As measured, undoped Cl2 O5 Sb4 (monoclinic, P21/c) has a band gap of 3.37 eV (powder, UV-vis diffuse reflectance). At the DFT-LDA level, a selenium atom occupying a chlorine lattice site in Cl2 O5 Sb4 (P2_1/c) (1/8 substitution) shows a theoretical maximum bandgap in the neighbourhood of the Fermi energy of 2.033 eV and a theoretical E_LUMO − E_HOMO of 0.185 eV.
According to r²SCAN+SOC, the (110) surface of CuSn2 (Fm-3m) (11.3 Å film) (remark: doubtful: it includes the strain energy of another functional's geometry) has a specific surface energy of 0.53 J/m^2.